Computed values

We ran DFT (PBEsol) on CoNi₃Ti₄ (space group P1̄, #2) (P-1 order with 50% unlike pairs) and found that its density of states within about 0.4 eV of the Fermi level is 0.833 states/eV per atom, its shear modulus (Hill average) is 38.09 GPa, its Young's modulus (Hill average) is 106.0 GPa, its highest zone-centre vibration of the computed cell is 314.4 cm⁻¹, its energy relative to the Cm order with 50% unlike pairs is -2.373 meV/atom and its Poisson's ratio (Hill average) is 0.391. When BaFeHfLaO₆ (space group I4̄, #82) is calculated with MACE-MPA-0 (machine-learned potential) (remark: not the ground state; without LO-TO splitting), the highest zone-center phonon is 691 cm⁻¹. When MnNb₂Te₄ (space group C2/m, #12) (spins parallel) is calculated with DFT (PBEsol), the lattice constant a is 14.63 Å, the lattice constant b is 3.663 Å, the lattice constant c is 6.730 Å, the density is 7.709 g/cm³ and the mean distance to the nearest neighbour is 2.730 Å. When weberite-type Ag₂O₇Te₂ (-0.75% biaxial strain in the (001) plane) is calculated with DFT (r2SCAN), the energy relative to the unstrained cell is 1.108 meV/atom and the mean in-plane stress, positive in tension is -1.716 GPa. When Mo₂RuTi₂ (space group I4/mmm, #139) (-1.2% uniaxial strain along [100]) is calculated with DFT (PBEsol), the volume is 15 Å³ per atom. When Mo₃S₆Te₂Ti (space group P3m1, #156) is calculated with r2SCAN+D3(BJ), the density of states within about 0.4 eV of the Fermi level is 0.216 states/eV per atom. When Cl₂CuO₂Sr₂ (space group I4/mmm, #139) (+3% uniaxial strain along [110]) is calculated with SCAN+rVV10, the density of states within about 0.2 eV of the Fermi level is 0.128 states/eV per atom. We ran rev-vdW-DF2 on OSe₂ (space group C2, #5) and found that its electron effective mass is 0.34 electron masses. When wurtzite TeZn (space group P6₃mc, #186) (+3% biaxial strain in the (11-20) plane) is calculated with DFT (r2SCAN), the electron effective mass is 0.11 electron masses. Measurements on unstrained TeZn (F-43m) find an electron mass of 0.13 m_e. When Al₃NiOs₂U₃ (space group P6̄2m, #189) is calculated with DFT (PBEsol), the formation energy is -0.2 eV per atom. When LiO₆Pb₂Ti (space group R3, #146) (+3% uniaxial strain along [1-100]) is calculated with DFT (PBEsol), the volume is 13 Å³ per atom. We ran hybrid DFT (HSE06) on Cl₁₂OsS₂ (space group C2/m, #12) (on the lattice of OsS2Br12) (remark: doubtful: the result may have an error that comes from the set-up or the analysis) and found that its largest spin moment on one atom is 1.415 μB. When ordered Sn₀.₈Ge₀.₂S₀.₈Se₁.₂ (space group P3m1, #156) (+1.2% uniaxial strain along [0001]) is calculated with OFR2 (remark: doubtful: the gap is so narrow that the bands may be crossed or inverted), the calculated smallest direct gap is 0.551 eV. When IrNi₈ (space group I4/mmm, #139) is calculated with SevenNet-l3i5 (machine-learned potential), the lowest optical phonon at the zone centre (negative if imaginary) is 126.0 cm⁻¹. We ran DFT (r2SCAN) on CdTe (space group P4₂/mnm, #136) (+1.12% shear strain between [001] and [110]) and found that its electron effective mass is 0.10 electron masses. In the lab, unstrained CdTe (F-43m) shows an electron mass of 0.11 m_e (density-of-states). When Sr2Au4AgSn3 (space group P-4m2) is calculated with DFT (PBEsol), the lattice constant a is 4.677 Å, the lattice constant c is 10.96 Å, the density is 9.881 g/cm³ and the mean distance to the nearest neighbour is 2.861 Å.